Calculated properties

| Crystal | Space group | Case | Functional | Remark | Result | expt. |
|---|---|---|---|---|---|---|
| GaAl2N3 | P3m1 | - | DFT-PBE | doubtful | hole effective mass (harmonic mean over directions) 0.561 m_0 | - |
| Pb2ZrTiO6 (lead zirconium titanium oxide) | #123 | at 12 GPa | DFT-PBE | - | hole effective mass (harmonic mean over directions) 0.428 m_0 | - |
| GeSc2Se2Te2 | I-4m2 | -2% biaxial strain in the (001) plane | DFT-r2SCAN | - | hole effective mass (harmonic mean over directions) 0.179 m_0; energy relative to the unstrained structure 10.62 meV atom⁻¹; avg. in-plane stress (+ = tension) -3.343 GPa | - |
| Ag3AsSe3 | R3c | +1% biaxial strain in the (0001) plane | DFT-PBEsol | - | hole effective mass (harmonic mean over directions) 0.345 m_0; energy relative to the unstrained structure 0.725 meV atom⁻¹; avg. in-plane stress (+ = tension) 0.561 GPa | - |
| NaLaHfTiO6 | #216 | - | DFT-PBEsol | doubtful | hole effective mass (harmonic mean over directions) 1.394 m_0 | - |
| SnPtS4 (tin platinum sulfide) | #12 | +3% biaxial strain in the (001) plane, other dimensions held | DFT (LDA) | doubtful | hole effective mass (harmonic mean over directions) 0.732 m_0 | - |
| BaSc2HfO6 | P4/mmm | - | DFT-PBEsol | doubtful | hole effective mass (harmonic mean over directions) 0.984 m_0 | - |
| ordered Mo0.75W0.25Se2 | #25 | +0.75% biaxial strain in the (010) plane | r²SCAN+rVV10 | - | hole effective mass (harmonic mean over directions) 0.804 m_0 | - |
| SrSc2TiO6 (strontium scandium titanium oxide) | #44 | - | DFT-PBE | - | hole effective mass (harmonic mean over directions) 1.684 m_0 | - |
| Si2CGe | #122 | +1% biaxial strain in the (001) plane | DFT (LDA) | - | hole effective mass (harmonic mean over directions) 0.640 m_0; energy relative to the unstrained structure 2.225 meV atom⁻¹; avg. in-plane stress (+ = tension) 2.436 GPa | - |
| MnZrO3 (manganese zirconium oxide) | #148 | - | DFT-PBEsol | doubtful | hole effective mass (harmonic mean over directions) 3.778 m_0 | - |
| YSc2AlN4 | I4/mmm | +3% uniaxial strain along [100] | DFT-PBEsol | doubtful: the gap is so narrow that the bands may be inverted | hole effective mass (harmonic mean over directions) 0.382 m_0 | - |
| Zr2TiGeO8 | #8 | at 15 GPa | DFT-r2SCAN | doubtful | hole effective mass (harmonic mean over directions) 5.171 m_0 | - |
| Cs2SiTe4 | #2 | - | DFT-PBE | doubtful | hole effective mass (harmonic mean over directions) 1.058 m_0 | - |
| tetragonal perovskite BaTiO3 | - | -1.5% biaxial strain in the (100) plane | DFT-PBEsol | doubtful | hole effective mass (harmonic mean over directions) 1.143 m_0 | - |
| BaNi2As2O8 | #148 | on the lattice of BaNi2P2O8 | TPSS | - | hole effective mass (harmonic mean over directions) 4.426 m_0; maximum atom-resolved spin moment 1.569 Bohr magnetons | unstrained BaNi2As2O8 (R-3): ordered moment = 2 μB (for Ni, 4.2 K, neutron diffraction) |
| Ca3SnI8 (calcium tin iodide) | #156 | +0.5% biaxial strain in the (0001) plane | DFT (LDA) | doubtful | hole effective mass (harmonic mean over directions) 1.565 m_0 | - |
| Pb3SnTi2O9 (lead tin titanium oxide) | #65 | - | LAK | doubtful | hole effective mass (harmonic mean over directions) 0.558 m_0 | - |
| TiSO5 | Pnma | +3% shear strain between [100] and [001] | DFT (LDA) | doubtful | hole effective mass (harmonic mean over directions) 1.567 m_0 | - |
| SnWO5 (tin tungsten oxide) | #6 | -3.6% uniaxial strain along [001] | DFT-PBEsol | - | hole effective mass (harmonic mean over directions) 1.997 m_0 | - |
| ordered Ga0.5Al0.5N | #156 | +3% biaxial strain in the (0001) plane, other dimensions held | revPBE+D3(BJ) | - | hole effective mass (harmonic mean over directions) 0.597 m_0 | - |
| Li2GeMoO6 | #148 | - | optB88-vdW | - | hole effective mass (harmonic mean over directions) 2.075 m_0 | - |
| W3MoS4Se4 | Pm | - | DFT (LDA) | - | hole effective mass (harmonic mean over directions) 0.789 m_0 | - |
| ordered Cd0.2Zn0.8Se | #119 | - | DFT-PBE | - | hole effective mass (harmonic mean over directions) 0.201 m_0 | - |
| α-quartz SiO2 | - | +0.5% biaxial strain in the (0001) plane | PBE+D4 | doubtful: the differences between the cells may be largely numerical noise or rounding | hole effective mass (harmonic mean over directions) 3.266 m_0 | - |
| AlB4N4P | Cm | at 2.5 GPa | rev-vdW-DF2 | doubtful | hole effective mass (harmonic mean over directions) 0.454 m_0 | - |
| Hf2ZrGe3N8 | P1 | on the lattice of Hf2ZrSi3N8 | DFT-PBEsol | doubtful | hole effective mass (harmonic mean over directions) 2.386 m_0 | - |
| SnMgGe2N4 | Cm | - | DFT-PBE | - | hole effective mass (harmonic mean over directions) 0.804 m_0 | - |
| cubic perovskite RbPbCl3 | - | at 0.5 GPa | DFT-r2SCAN | - | hole effective mass (harmonic mean over directions) 0.197 m_0 | - |
| ordered Ga0.75Al0.25Sb | #25 | -0.75% uniaxial strain along [010] | DFT-PBEsol | doubtful: the gap is so narrow that the bands may be inverted | hole effective mass (harmonic mean over directions) 0.057 m_0 | - |
| HfZr2TiO8 (hafnium zirconium titanium oxide) | #6 | +2.4% uniaxial strain along [100] | PBE+U | - | hole effective mass (harmonic mean over directions) 2.696 m_0 | - |
| TaNbV2O10 (tantalum niobium vanadium oxide) | #6 | -1% uniaxial strain along [010] | revPBE | - | hole effective mass (harmonic mean over directions) 2.692 m_0 | - |